Simulation summary

We ran vdW-DF on tetragonal Cs2GaH4F in P4/mmm, #123 and found that its calculated band gap is 1.12 eV.

When MgSiO3 ilmenite (uniaxial [1-100] strain of -3%) is calculated with PBEsol, the volume is 8.7 Å³/atom. Experimentally, unstrained MgSiO3 (R-3) has a volume of 8.75 Å³/atom (diffraction).

We ran PBEsol on tetragonal LiYO2 in P4/nmm, #129 and found that its volume is 12.2 Å³/atom. When LiYO2 (P21/c) is measured, the volume is 12.87 Å³/atom (diffraction).

When FeCoPd4Ni5 in Cm (+1.5% biaxial strain in the (001) plane) is calculated with PBEsol, the density of states N(E) averaged over approximately E_F ± 0.4 eV is 1.146 states/eV per atom, the spin polarisation near the Fermi level is -58.13 %, the maximum spin magnetic moment on a single atom is 2.951 Bohr magnetons, the strain energy per atom is 5.237 meV/atom and the average in-plane stress (tensile positive) is 4.470 GPa.